DFT results

B4 MgO by GGA-PBE -> energy relative to the rock-salt phase 72.00 meV/atom
IrPt2NiSi2 (R-3m) by DFT-LDA -> DOS near EF (about ±0.2 eV) 0.605 states/eV per atom
Zn3Cs2N2Te (P6/mmm) by MACE-MPA-0+D3(BJ) (machine-learned potential) -> cell volume per atom 29 Å^3/atom
NiCoFePt (Pmm2) by GGA-PBE -> DOS near EF (about ±0.2 eV) 0.992 states/eV per atom, average Fermi velocity 2.816 10⁵ m/s, spin polarisation near the Fermi level -60.69 %, highest spin magnetic moment among all atomic sites 2.751 μ_B
WMoS4 (P-6m2) by PBE+D3(BJ) -> cell volume per atom 17 Å^3/atom
2H-InAs by r²SCAN (remark: without LO-TO splitting) -> maximum zone-center phonon frequency (no LO-TO splitting) 212 cm⁻¹ [measured: InAs (P63mc): highest zone-centre phonon = 217.2 cm⁻¹ (nanostructure, 78 K, Raman scattering)]
VMoS4 (P-6m2), under biaxial strain of +1% in the (0001) plane by PBE+D3(BJ) -> cell volume per atom 17 Å^3/atom
InSc2Y2N5 (R3m) by SevenNet-l3i5 (machine-learned potential) -> elastic modulus C44 90.55 GPa, isotropic Poisson ratio (VRH) 0.270, speed of sound (longitudinal, polycrystalline) 7.395 km s⁻¹, polycrystalline transverse sound velocity 4.154 km s⁻¹, Debye temperature from elastic constants 582.8 K
GeSi3C3Sn (P3m1) by PET-OMat-S (machine-learned potential) -> bulk modulus B0 128 GPa
MoMnBa2Se6 (I4/m) by PET-OMat-S (machine-learned potential) (remark: not the ground state) -> cell volume per atom 26 Å^3/atom
quartz-type BeF2 (P3_121) by GW (G0W0@PBE) -> calculated lowest direct bandgap 13.13 eV
IrTiSi2 (Pmn2_1) by PET-MAD-S 1.6 (machine-learned potential) -> cell volume per atom 14 Å^3/atom
SnSrHfTiO6 (Pmm2) by GGA-PBEsol -> ΔHf -2.9 eV/atom
Y4Fe2CoIn16 (P4/mmm) by GGA-PBE -> magnetization M 0.0 μ_B/atom
Sb2S3 (C2/m), -4.5% strain along the [100] axis, no transverse cell relaxation by LAK -> calculated bandgap 1.2 eV [measured: unstrained Sb2S3 (orthorhombic, Pnma): band gap = 1.7 eV (300 K)]
TiTa2Al9 (Fmmm), +1% biaxial strain in the (001) plane by GGA-PBEsol -> DOS near EF (about ±0.4 eV) 0.268 states/eV per atom, strain energy 3.163 meV/atom, average in-plane normal stress (+ tensile, − compressive) 3.198 GPa
W3S5Se, freestanding sheet, uniaxial ε = +2.25% along the shortest lattice translation by GFN1-xTB (tight binding) -> conduction-band effective mass 0.39 m₀
B-Ta2O5 (C2/c) by GGA-PBE -> cell volume per atom 12 Å^3/atom [measured: Ta2O5 (Pmmm): volume = 12.73 Å³/atom (diffraction)]
SbVBr8 (P2), under biaxial strain of -1.5% in the (010) plane by DFT-LDA -> strain energy 1.243 meV/atom, average in-plane normal stress (+ tensile, − compressive) -0.486 GPa
Ge2Sc2S2Te3 (Cm) by PET-OMAD-S (machine-learned potential) -> cell volume per atom 25 Å^3/atom
chalcopyrite AlCuS2, +2% strain along the [001] axis, no transverse cell relaxation by GGA-PBE -> strain energy 2.428 meV/atom, uniaxial stress (tension positive) 2.180 GPa
SiGe (Pmma), +2.4% biaxial strain in the (100) plane, other dimensions held by Tersoff (force field) (remark: without LO-TO splitting) -> maximum zone-center phonon frequency (no LO-TO splitting) 484 cm⁻¹ [measured: Si0.5Ge0.5 (diamond-type random alloy, Fd-3m): highest zone-centre phonon = 490 cm⁻¹ (film, 300 K, Raman scattering)]
AlGa2InP4 (Amm2), under biaxial strain of -1% in the (100) plane by HSE06@PBE -> calculated bandgap 2.0 eV
tetragonal WSi2 (I4/mmm) by PET-OMAD-S (machine-learned potential) -> ΔHf -0.4 eV/atom [measured: formation enthalpy = -22.4 kcal/mol (298 K)]